{"formula": "rhombohedral AlGaSe₃", "sg": "R32", "xc": "MACE-MPA-0 (machine-learned potential)", "formation energy from the elements [eV/atom]": -0.6}
{"formula": "trigonal SiC", "sg": "P3m1", "xc": "r²SCAN", "mean atomic volume [Å3/atom]": 11, "experiment": "SiC (R3m): volume = 10.33 Å³/atom (diffraction)"}
{"formula": "rhombohedral Bi₂FeAlO₆", "sg": "R3", "case": "+3% uniaxial deformation along [0001], cell otherwise fixed", "xc": "PW91", "theoretical Eg [eV]": 1.0}
{"formula": "GeSi2C2", "sg": "R3m", "case": "at 6 GPa", "xc": "rev-vdW-DF2", "mean atomic volume [Å3/atom]": 12}
{"formula": "h-BN", "sg": "P6₃/mmc", "case": "-0.8% uniaxial deformation along [11-20]", "xc": "DFT-LDA", "lowest zone-center optical phonon frequency (negative if imaginary) [cm⁻¹]": 57.27}
{"formula": "CdO", "case": "two-dimensional crystal, isotropic in-plane strain of -2.4%", "xc": "DFT-LDA", "work function [eV]": 4.1}
{"formula": "trigonal Hg₃SSeTe", "sg": "P3m1", "xc": "GGA-PBE", "mass per unit volume [g/cm3]": 7.391, "mean nearest-neighbour distance [Å]": 2.684, "lattice parameter a [Å]": 4.461, "unit cell dimension c [Å]": 10.96, "mean Hg-site bond distance (CN = 4) [Å]": 2.738}
{"formula": "rhombohedral FeCoO₂", "sg": "R-3m", "xc": "r²SCAN", "density of states within about 0.4 eV of the Fermi energy [states/eV per atom]": 0.685, "spin polarization around the Fermi energy [%]": -98.50, "largest local spin magnetic moment μ_spin [μB]": 3.814}
{"formula": "SiGe", "sg": "Pmma", "case": "-2% biaxial strain in the (100) plane", "xc": "GGA-PBE", "mean atomic volume [Å3/atom]": 21}
{"formula": "cubic BiP", "sg": "F-43m", "xc": "GGA-PBE", "density of states within about 0.2 eV of the Fermi energy [states/eV per atom]": 0.445, "ΔE (vs. R3m phase) [meV atom⁻¹]": 287.0}
{"formula": "NbS2", "case": "sheet, on the lattice of NbSe2", "xc": "GGA-PBEsol", "mean nearest-neighbour distance [Å]": 2.492, "thickness excluding van der Waals radii [Å]": 3.038, "mean S-site bond distance (CN = 3) [Å]": 2.492}
{"formula": "orthorhombic Co₅Ni₃Ge₄", "sg": "Pmm2", "xc": "GGA-PBEsol", "lattice parameter a [Å]": 3.955, "lattice constant b [Å]": 4.960, "unit cell dimension c [Å]": 6.861, "mass per unit volume [g/cm3]": 9.392, "mean nearest-neighbour distance [Å]": 2.341}